Computed values

Co3Pd [R-3m] was studied in EAM (force field), where its shear modulus (Hill average) equals 59.47 GPa, its Young's modulus (Hill average) equals 160.4 GPa, its elastic constant C11 equals 275.8 GPa, its elastic constant C12 equals 135.2 GPa, its elastic constant C13 equals 117.9 GPa and its elastic constant C33 equals 298.0 GPa. Within DFT (PBE), In4Sb3Bi [P-4m2] is found to have a density of 5.726 g/cm³, a mean distance to the nearest neighbour of 2.891 Å, a lattice constant a of 4.755 Å, a lattice constant c of 13.26 Å and a mean distance from the In site to its 4 nearest neighbours of 2.898 Å. Within RPBE, NbAl2 [P6222] is found to have a density of states within about 0.2 eV of the Fermi level of 0.812 states/eV per atom. Within DFT (PBE), AgInBi2 [Immm] (under biaxial strain of +1% in the (001) plane) (remark: doubtful) is found to have an energy relative to the unstrained cell of 0.837 meV/atom. Within HSE06@PBE, Sn4Ge4Te9S3 [P1] (uniaxial strain ε = -1.5% along [100]) is found to have a calculated smallest direct gap of 0.859 eV. Within DFT (PBE), Ru2RhCo [P2/m] is found to have a volume of 13.2 Å³/atom. Measurements on RbTcO4 (I41/a) at ambient pressure find a volume of 18.70 Å³/atom (diffraction). Within DFT (r2SCAN), RbTcO4 [I41/a] (at 3 GPa) is found to have a volume of 16.9 Å³/atom. Within AM05, lead zirconate titanate 50/50 [P4/mmm] (remark: doubtful) is found to have a hole mass (harmonic mean over directions) of 1.647 m_e. Within DFT (PBEsol), Fe3Pt2Pd3Mn4 [P2/m] (remark: not the ground state) is found to have a volume of 13.5 Å³/atom. A sheet of SnGeSSe3 was studied in revPBE (remark: doubtful), where its electron affinity equals 5.50 eV. Within DFT (PBEsol), Ga3AlIn2N6 [P31m] is found to have a transverse speed of sound in a polycrystal of 3.740 km/s and an elastic Debye temperature of 535.3 K. HfSSe [C2/m] was studied in rev-vdW-DF2 (remark: doubtful), where its electron effective mass equals 0.44 m_e. SnGe3Si2N8 [Pm] (+1.2% biaxial strain in the (001) plane) was studied in SevenNet-l3i5 (machine-learned potential), where its energy relative to the unstrained cell equals 2.918 meV/atom and its mean in-plane stress, positive in tension equals 3.042 GPa. Within PET-OMat-S (machine-learned potential), Y2GaN3 [I4/mmm] is found to have an elastic constant C44 of 101.6 GPa, a Poisson's ratio (Hill average) of 0.223, a longitudinal speed of sound in a polycrystal of 6.795 km/s, a transverse speed of sound in a polycrystal of 4.058 km/s and an elastic Debye temperature of 561.0 K. Within DFT (r2SCAN), δ-molybdenum mononitride [P63mc] (under biaxial strain of -1.5% in the (0001) plane) is found to have a strain normal to the (0001) plane of 0.915 %. Within WC, ScInGa2O6 [P-3m1] (under biaxial strain of -3% in the (10-10) plane) is found to have a calculated band gap of 2.25 eV.